La4S2I3 (P-3m1)
functional: r2SCAN+rVV10
E_form: -1.94 eV atom⁻¹

Nb2Fe3Al (P63/mmc), (0001) surface
functional: RPBE
DFT-RPBE adsorption energy E_ads of H: -0.695 eV

Sc₅Ti₃N₈ (R3̄m)
functional: PBEsol
total magnetic moment per atom: 0.00 μB/atom

Sr₂BeN₂ (I4/mmm)
functional: HSE06
calculated band gap Eg: 1.83 eV

B-Nb₂O₅
functional: r2SCAN
depth of the electron polaron state below the conduction band minimum: 0.67 eV
electron self-trapping energy: 0.05 eV
E_CBM − E_level for an electron self-trapped on niobium: 0.67 eV

Mg2SiO4 (Cmc21)
functional: r2SCAN
average volume per atom: 8.7 Å³ per atom
observed: Mg2SiO4 (Pnma): volume 10.37 Å³/atom (295 K, diffraction)

PrPdIn(101̄1) (P6̄2m)
functional: r2SCAN
γ_surf: 1.14 J/m^2

γ2-Mn5Al8 (R3m), (10-11) surface
functional: RPBE
DFT-RPBE adsorption energy E_ads of N: -1.17 eV

Mg2HgZnSe4 (I-42m)
functional: r2SCAN
average volume per atom: 26.0 Å³ per atom

La₂IrCu₃ (Pmmn)
functional: r2SCAN
modulus of elasticity in shear: 18 GPa
elastic modulus: 50 GPa

β1-Ni₃Si(211), no spin
functional: r2SCAN
γ_surf: 2.46 J/m^2

Ag₃AuCd(010) (P2₁/m)
functional: r2SCAN
vacuum work function: 4.52 eV

CaCu₃Mn₃RuO₁₂ (R3̄)
functional: r2SCAN
E_form: -1.67 eV atom⁻¹

KNaPrNbO₅ (P4/nmm)
functional: HSE06
remark: 4f levels left out
calculated smallest direct band-gap energy Eg,dir: 4.81 eV
calculated band gap with SOC: 4.81 eV

Mg₃ZnTe₄ (Pmn2₁)
functional: r2SCAN+rVV10
total magnetic moment per atom: 0.00 μB/atom

Mg₂CdO₃ (P3̄m1), neutral vacant O site (Va_O), O-rich
functional: r2SCAN
formation energy: 4.40 eV